Simulation summary

formula & space group & system & theory & result & observed \\
\hline
hcp Ag & - & - & HISS & elastic constant C33 145.4 GPa; elastic constant C44 21.75 GPa; Poisson's ratio (Hill average) 0.358; longitudinal speed of sound in a polycrystal 3.529 km/s; transverse speed of sound in a polycrystal 1.659 km/s; elastic Debye temperature 213.0 K & Ag (Fm-3m): Poisson's ratio 0.367 (isotropic), longitudinal speed of sound 3.65 km/s (polycrystal, 295 K), transverse speed of sound 1590 m/s (from measured elastic properties), Debye temperature 225 K (bulk) \\
ZnCsAs & P6$_3$/mmc, No. 194 & - & PBEsol & elastic constant C33 52.50 GPa; elastic constant C44 14.69 GPa; Poisson's ratio (Hill average) 0.226; longitudinal speed of sound in a polycrystal 3.530 km/s; transverse speed of sound in a polycrystal 2.101 km/s; elastic Debye temperature 223.2 K & - \\
Ru$_3$WTi$_4$ & P4/mmm, No. 123 & - & PBEsol & elastic constant C33 388.6 GPa; elastic constant C44 90.29 GPa; Poisson's ratio (Hill average) 0.304; longitudinal speed of sound in a polycrystal 6.099 km/s; transverse speed of sound in a polycrystal 3.234 km/s; elastic Debye temperature 441.4 K & - \\
3R-NbS$_2$ & - & - & HSE06+D3(BJ) & elastic constant C33 74.03 GPa; elastic constant C44 18.24 GPa; Poisson's ratio (Hill average) 0.243 & - \\
WV$_3$Zr$_2$ & R$\bar{3}$m, No. 166 & - & PBEsol & elastic constant C33 242.6 GPa; elastic constant C44 38.22 GPa; Poisson's ratio (Hill average) 0.398; longitudinal speed of sound in a polycrystal 5.032 km/s; transverse speed of sound in a polycrystal 2.069 km/s; elastic Debye temperature 273.8 K & - \\
ordered Ta$_{0.5}$Nb$_{0.5}$S$_2$ & R3m, No. 160 & 1 + 1 superlattice & LDA & elastic constant C33 67.78 GPa; elastic constant C44 21.47 GPa; Poisson's ratio (Hill average) 0.210 & - \\
hcp Al & P6$_3$/mmc, No. 194 & - & HSE06 & elastic constant C33 118.3 GPa; elastic constant C44 12.39 GPa; Poisson's ratio (Hill average) 0.384; longitudinal speed of sound in a polycrystal 6.217 km/s; transverse speed of sound in a polycrystal 2.701 km/s; elastic Debye temperature 357.5 K & Al (Fm-3m): Poisson's ratio 0.35 (refined aluminium), longitudinal speed of sound 6260 m/s (from measured elastic properties), transverse speed of sound 3040 m/s (298 K, rolled), Debye temperature 433 K (compiled low-temperature limit) \\
SnPdCu & I4/mmm, No. 139 & - & PBEsol & elastic constant C33 177.1 GPa; elastic constant C44 44.14 GPa; highest zone-centre vibration of the computed cell 209.4 cm⁻¹; Poisson's ratio (Hill average) 0.370; longitudinal speed of sound in a polycrystal 4.335 km/s; transverse speed of sound in a polycrystal 1.971 km/s & - \\
CaSrRb$_2$As$_2$ & P$\bar{4}$m2, No. 115 & - & PBEsol & elastic constant C33 34.84 GPa; elastic constant C44 5.11 GPa; Poisson's ratio (Hill average) 0.305; longitudinal speed of sound in a polycrystal 3.118 km/s; transverse speed of sound in a polycrystal 1.652 km/s; elastic Debye temperature 166.0 K & - \\
GaMgTi & P6$_3$/mmc, No. 194 & - & r2SCAN & elastic constant C33 194.7 GPa; elastic constant C44 77.88 GPa; Poisson's ratio (Hill average) 0.220; longitudinal speed of sound in a polycrystal 6.164 km/s; transverse speed of sound in a polycrystal 3.694 km/s; elastic Debye temperature 473.3 K & - \\
TiNbAl2 & P4/mmm & 1 + 1 superlattice & PBEsol & elastic constant C33 200.3 GPa; elastic constant C44 119.7 GPa; Poisson's ratio (Hill average) 0.289; longitudinal speed of sound in a polycrystal 6.717 km/s; transverse speed of sound in a polycrystal 3.659 km/s; elastic Debye temperature 481.5 K & - \\
AgCuRu$_2$Mg$_4$ & P4/mmm, No. 123 & 1 + 1 superlattice & HSE12s & elastic constant C33 155.1 GPa; elastic constant C44 71.79 GPa; Poisson's ratio (Hill average) 0.261; longitudinal speed of sound in a polycrystal 5.305 km/s; transverse speed of sound in a polycrystal 3.017 km/s; elastic Debye temperature 400.8 K & - \\
Sc$_2$AsS & R$\bar{3}$m, No. 166 & - & PBEsol & elastic constant C33 159.5 GPa; elastic constant C44 83.42 GPa; highest zone-centre vibration of the computed cell 306.7 cm⁻¹; Poisson's ratio (Hill average) 0.234; longitudinal speed of sound in a polycrystal 6.441 km/s; transverse speed of sound in a polycrystal 3.795 km/s & - \\
Bi$_2$Hf & P4/nmm, No. 129 & - & HSE06 & elastic constant C33 155.4 GPa; elastic constant C44 27.19 GPa; Poisson's ratio (Hill average) 0.316; longitudinal speed of sound in a polycrystal 3.202 km/s; transverse speed of sound in a polycrystal 1.662 km/s; elastic Debye temperature 185.1 K & - \\
InB$_2$ & P6/mmm, No. 191 & - & r2SCAN & elastic constant C33 90.46 GPa; elastic constant C44 11.50 GPa; Poisson's ratio (Hill average) 0.331; longitudinal speed of sound in a polycrystal 5.205 km/s; transverse speed of sound in a polycrystal 2.619 km/s; elastic Debye temperature 383.9 K & - \\
CdFrAs & P$\bar{6}$m2, No. 187 & - & r2SCAN & elastic constant C33 39.23 GPa; elastic constant C44 10.62 GPa; Poisson's ratio (Hill average) 0.253; longitudinal speed of sound in a polycrystal 2.797 km/s; transverse speed of sound in a polycrystal 1.607 km/s; elastic Debye temperature 160.5 K & - \\
BaKSb & P6$_3$/mmc, No. 194 & - & r2SCAN & elastic constant C33 44.59 GPa; elastic constant C44 16.98 GPa; Poisson's ratio (Hill average) 0.262; longitudinal speed of sound in a polycrystal 3.187 km/s; transverse speed of sound in a polycrystal 1.811 km/s; elastic Debye temperature 176.6 K & - \\
AuIn & P63/mmc & - & r2SCAN & elastic constant C33 125.2 GPa; elastic constant C44 35.15 GPa; Poisson's ratio (Hill average) 0.437 & - \\
YGaSi2 & P4/mmm & - & HSE06 & elastic constant C33 122.3 GPa; elastic constant C44 49.59 GPa; highest zone-centre vibration of the computed cell 290.1 cm⁻¹; Poisson's ratio (Hill average) 0.287; longitudinal speed of sound in a polycrystal 5.344 km/s; transverse speed of sound in a polycrystal 2.919 km/s & - \\
Ca2Ni3CuGe2 & P3m1 & - & PBEsol & elastic constant C33 102.5 GPa; elastic constant C44 21.04 GPa; highest zone-centre vibration of the computed cell 275.2 cm⁻¹; Poisson's ratio (Hill average) 0.274; longitudinal speed of sound in a polycrystal 4.885 km/s; transverse speed of sound in a polycrystal 2.724 km/s & - \\
AlN & - & - & vdW-DF-cx & elastic constant C33 359.4 GPa; elastic constant C44 111.6 GPa; Poisson's ratio (Hill average) 0.248; Vickers hardness (empirical estimate) 18.10 GPa; longitudinal speed of sound in a polycrystal 10.56 km/s; transverse speed of sound in a polycrystal 6.113 km/s & C33 389 GPa (wurtzite, 298 K), C44 118 GPa, Poisson's ratio 0.25 (ceramic, hot-pressed), Knoop hardness 12 GPa (295 K), longitudinal speed of sound 10.4 km/s, transverse speed of sound 6333 m/s (wurtzite) \\
BiYO$_3$ & P$\bar{3}$m1, No. 164 & 2 + 2 superlattice & r2SCAN & elastic constant C33 169.5 GPa; elastic constant C44 55.52 GPa; Poisson's ratio (Hill average) 0.377; longitudinal speed of sound in a polycrystal 4.904 km/s; transverse speed of sound in a polycrystal 2.177 km/s; elastic Debye temperature 300.0 K & - \\
1T-TaSe$_2$ & - & - & BEEF-vdW & elastic constant C33 9.88 GPa; elastic constant C44 3.91 GPa; Poisson's ratio (Hill average) 0.170 & - \\
AlCsAsH & P3m1, No. 156 & - & LDA & elastic constant C33 48.75 GPa; elastic constant C44 26.68 GPa; highest zone-centre vibration of the computed cell 1769 cm⁻¹; Poisson's ratio (Hill average) 0.252; longitudinal speed of sound in a polycrystal 4.081 km/s; transverse speed of sound in a polycrystal 2.350 km/s & - \\
CuAu-ordered InCuS$_2$ & - & - & r2SCAN & elastic constant C33 94.47 GPa; elastic constant C44 36.71 GPa; Poisson's ratio (Hill average) 0.337; longitudinal speed of sound in a polycrystal 4.826 km/s; transverse speed of sound in a polycrystal 2.393 km/s; elastic Debye temperature 288.8 K & InCuS2 (I-42d): Debye temperature 273 K (calorimetric, low-temperature heat capacity) \\
RuCo$_3$Nb$_2$ & R$\bar{3}$m, No. 166 & - & PBEsol & elastic constant C33 429.0 GPa; elastic constant C44 110.6 GPa; highest zone-centre vibration of the computed cell 357.4 cm⁻¹; Poisson's ratio (Hill average) 0.307; longitudinal speed of sound in a polycrystal 6.525 km/s; transverse speed of sound in a polycrystal 3.442 km/s & - \\
Ir$_4$NiCoSi$_4$ & P$\bar{3}$m1, No. 164 & 1 + 1 superlattice & HSE06 & elastic constant C33 457.5 GPa; elastic constant C44 123.8 GPa; Poisson's ratio (Hill average) 0.299; longitudinal speed of sound in a polycrystal 5.609 km/s; transverse speed of sound in a polycrystal 3.004 km/s; elastic Debye temperature 423.1 K & - \\
YInAl2 & P4/mmm & - & PBEsol & elastic constant C33 139.6 GPa; elastic constant C44 50.89 GPa; Poisson's ratio (Hill average) 0.224; longitudinal speed of sound in a polycrystal 5.175 km/s; transverse speed of sound in a polycrystal 3.088 km/s; elastic Debye temperature 372.3 K & - \\
NbHfSeSTe$_2$ & P3m1, No. 156 & 1 + 1 superlattice & r2SCAN+rVV10 & elastic constant C33 40.36 GPa; elastic constant C44 13.18 GPa; Poisson's ratio (Hill average) 0.217 & - \\
CdCrHf$_2$ & P4/mmm, No. 123 & - & PBEsol & elastic constant C33 134.3 GPa; elastic constant C44 55.12 GPa; highest zone-centre vibration of the computed cell 219.3 cm⁻¹; Poisson's ratio (Hill average) 0.335; longitudinal speed of sound in a polycrystal 3.949 km/s; transverse speed of sound in a polycrystal 1.966 km/s & - \\
PtNiO$_4$ & P$\bar{3}$m1, No. 164 & 1 + 1 superlattice & rVV10 & elastic constant C33 54.17 GPa; elastic constant C44 17.43 GPa; Poisson's ratio (Hill average) 0.262 & - \\
wurtzite ZnS & P63mc & - & HISS & elastic constant C33 156.9 GPa; elastic constant C44 31.58 GPa; Poisson's ratio (Hill average) 0.301; longitudinal speed of sound in a polycrystal 5.638 km/s; transverse speed of sound in a polycrystal 3.005 km/s; elastic Debye temperature 370.8 K & C33 138 GPa (single crystal, ultrasonic), C44 28.6 GPa, Poisson's ratio 0.31 (single crystal); ZnS (phase not stated): Debye temperature 315 K (calorimetric, low-temperature limit); ZnS (sphalerite, F-43m): longitudinal speed of sound 5.38 km/s (isotropic polycrystalline average), transverse speed of sound 2.56 km/s (mean value for mineral) \\